DFT results

At the DFT-HSE06 level, AgBr2Cl3LiNa3(100) surface [Imm2, No. 44] (4.0 Å thick) shows a theoretical energy band gap of 4.35 eV.
Measurements on N2SZr2 (P63/mmc) find an optical gap of 2.9 eV (film, nanostructure, 99 nm, ellipsometry). According to HSE06@PBE, N2SZr2(11-20) surface [P63/mmc, No. 194] (7.1 Å thick) has a theoretical energy band gap of 2.69 eV.
As measured, Cd0.5Zn0.5S0.5Se0.5 (wurtzite, P63mc) has a band gap of 2.45 eV (film, 300 K, optical transmission). At the PBE0@PBE level, ordered Cd0.5Zn0.5S0.5Se0.5(11-20) surface [P3m1, No. 156] (8.2 Å thick) shows a theoretical energy band gap of 3.52 eV.
According to HSE03, diamond-cubic Ge [Fd-3m] (remark: doubtful: the result may owe much to the strain of another method's geometry) has a theoretical energy band gap of 0.17 eV.
At the PBEsol+D3(BJ) level, AlInO3 [Cc, No. 9] shows a theoretical energy band gap of 2.20 eV.
According to DFT-PBEsol, CoCu2Ti(110) surface [P4mm, No. 99] (8.6 Å thick) has a theoretical energy band gap of 0.00 eV.
At the DFT-PBEsol level, RhSn(001) surface [P213, No. 198] (7.6 Å thick) shows a theoretical energy band gap of 0.00 eV.
According to HSE06@PBE, a sheet of As2Se3 has a theoretical energy band gap of 2.11 eV.